La2Pd6Al (space group P-3m1, no. 164), (10-10) surface, slab thickness = 19.8 Å by HSE12s -> E_vac − EF 3.1 eV
Sc3Pt3CuGe2 (space group P-62m, no. 189), (10-10) surface, slab thickness = 17.0 Å by r2SCAN+SOC -> E_vac − EF 3.9 eV
Y4PtIn3 (space group P4/mmm, no. 123), (110) surface, slab thickness = 10.0 Å by hybrid DFT (HSE06) -> E_vac − EF 3.4 eV
V2AuS4 (space group Imm2), (110) surface, 15.3 Å film by hybrid DFT (HSE06) -> E_vac − EF 5.2 eV
CaYSeS (space group R3m), (11-20) surface, 9.9 Å film by DFT (LDA) -> E_vac − EF 2.8 eV
silicon telluride, aluminum incorporated on the silicon sublattice (4-fold site) in a sheet, 1 out of 16 by hybrid DFT (HSE06) -> E_vac − EF 4.9 eV
Hf4NbZn5 (space group P4/mmm, no. 123), (101) surface, slab thickness = 13.0 Å by DFT-PBEsol -> E_vac − EF 4.0 eV
titanium ditelluride (space group P63mc, no. 186), two-dimensional (2D) nanosheet, 1L by DFT (LDA) -> E_vac − EF 5.1 eV; vs experiment: TiTe2 (1T-CdI2 type, P-3m1): work function = 5.5 eV ((001) face, very-low-energy electron diffraction)
Co5Ni (space group P-62m, no. 189), (10-10) surface, slab thickness = 11.1 Å by r2SCAN+rVV10 -> E_vac − EF 4.5 eV
BaRhCu2 (space group R3m, no. 160), (11-20) surface, slab thickness = 4.3 Å by HSEsol+SOC -> E_vac − EF 3.3 eV
Au5In2 (space group C2/c, no. 15), (001) surface, slab thickness = 15.0 Å by DFT-PBEsol -> E_vac − EF 4.5 eV
Rh3NiB2 (space group C2/m, no. 12), (100) surface, slab thickness = 10.9 Å by hybrid DFT (HSE06) -> E_vac − EF 4.9 eV
YNi2Ga, (11-20) film, about 12 Å thick (on the ordered crystal's own axes), with Sn for the outermost Ga by vdW-DF-cx -> E_vac − EF 4.4 eV
La3In2Ga (space group P-3m1, no. 164), (10-10) surface, slab thickness = 4.7 Å by DFT (r2SCAN) -> E_vac − EF 3.0 eV
PdAuSb2 (space group P-3m1, no. 164), (10-10) surface, slab thickness = 11.1 Å by DFT (r2SCAN) -> E_vac − EF 4.6 eV
MgYPt4Al2 (space group R-3m), (11-20) surface, 10.7 Å film by r2SCAN+D3(BJ)-ATM -> E_vac − EF 4.4 eV
Ni2Cu (space group C2/c, no. 15), (001) surface, slab thickness = 6.1 Å by DFT (r2SCAN) -> E_vac − EF 4.9 eV
Ti4CoAg (space group P4/mmm), (101) surface, 11.3 Å film by DFT-PBEsol -> E_vac − EF 3.3 eV
HfTi5In6 (space group Immm, no. 71), (001) surface, slab thickness = 19.0 Å by hybrid DFT (HSE06) -> E_vac − EF 4.2 eV
YRuSn2 (space group Cmcm, no. 63), (001) surface, slab thickness = 7.4 Å by DFT (r2SCAN) -> E_vac − EF 4.1 eV
Mn2Hg5, slab cut parallel to the (100) plane, t ≈ 10 Å, outermost Hg atoms replaced with Ag by DFT-PBEsol -> E_vac − EF 4.3 eV
Sc4C2SbTe (space group P-6m2, no. 187), (11-20) surface, slab thickness = 5.2 Å by DFT-PBEsol -> E_vac − EF 3.8 eV
WCr (space group Imma, no. 74), (001) surface, slab thickness = 17.0 Å by DFT (LDA) -> E_vac − EF 5.1 eV
SrPdSb (space group I41md, no. 109), (100) surface, slab thickness = 11.2 Å by hybrid DFT (HSE06) -> E_vac − EF 3.5 eV
HfTaS2Se2, antimony incorporated on the hafnium sublattice in a sheet, 1 out of 6 by DFT (r2SCAN) (remark: doubtful) -> E_vac − EF 4.9 eV
Rh5Cu (space group P4/mmm, no. 123), (101) surface, slab thickness = 10.4 Å by MS-PBEl -> E_vac − EF 4.5 eV
Au5Cu (space group P-62m), (10-10) surface, 17.0 Å film by DFT (r2SCAN) -> E_vac − EF 5.0 eV
NbW3Mo8 (space group Cmmm, no. 65), (010) surface, slab thickness = 4.7 Å by hybrid DFT (HSE06) -> E_vac − EF 3.9 eV
Hf2CN (space group I41/amd, no. 141), (101) surface, slab thickness = 8.1 Å by DFT-PBEsol -> E_vac − EF 2.5 eV
BaCaNi (space group P21/m), (010) surface, 8.3 Å film by DFT-PBEsol -> E_vac − EF 2.5 eV
CsPo (space group P63/mmc, no. 194), (11-20) surface, slab thickness = 12.4 Å by DFT-PBEsol (remark: doubtful) -> E_vac − EF 3.0 eV
Ti2Mo3Si3 (space group Ibam), (100) surface, 9.6 Å film by r2SCAN+D3(BJ) -> E_vac − EF 3.9 eV